DFT results

compound & space group & case & measured & functional & V/N [A^3/atom] \\
\hline
AgAu3S8 & Amm2 & - & - & rev-vdW-DF2 & 20.5 \\
CsAgF3 perovskite & I4/mcm & +3% biaxial strain in the (001) plane & unstrained CsAgF3 (I4/mcm): volume = 17.94 Å³/atom (diffraction) & MACE-MPA-0 (machine-learned potential) & 19.4 \\
Fe4PtNi3 & C2/m & biaxially strained by +1% in the (001) plane & - & PBEsol & 11.7 \\
PdZr3Ni2Si3 & P3m1 & - & - & r²SCAN+rVV10 & 17.3 \\